First-principles data

Sc2InAl2N5 (space group R-3m), Zn substituting for Al, 1 in 8
functional: PBE
net magnetic moment of the simulation cell (spin only): 0.936 μB
maximum site-projected spin moment: 0.123 μB

ZnGeN2 (space group R3m)
functional: PET-OMat-S+D3(BJ) (machine-learned potential)
remark: without LO-TO splitting
highest phonon wavenumber at q = 0 (without LO–TO splitting): 750 cm^-1
experimental value: ZnGeN2 (Pna21): highest zone-centre phonon 785.9 cm⁻¹ (single crystal, polarized micro-Raman)

Mo (space group Im-3m), (111) surface, 7.2 Å film
functional: PBE
remark: doubtful: it includes the strain energy of another functional's geometry
surface formation energy: 3.11 J m-2
experimental value: Mo (Im-3m): mean surface energy 1.96 J/m² (solid at melting point)

ScTiN2 (space group No. 59), Mg at the Ti position, 1/8 substitution
functional: PBE
lattice constant a: 3.086 Å
cell length b: 4.389 Å
c lattice constant: 6.203 Å
average distance from the dopant site to its 6 nearest neighbors: 2.206 Å
change in average atomic volume: 0.427 %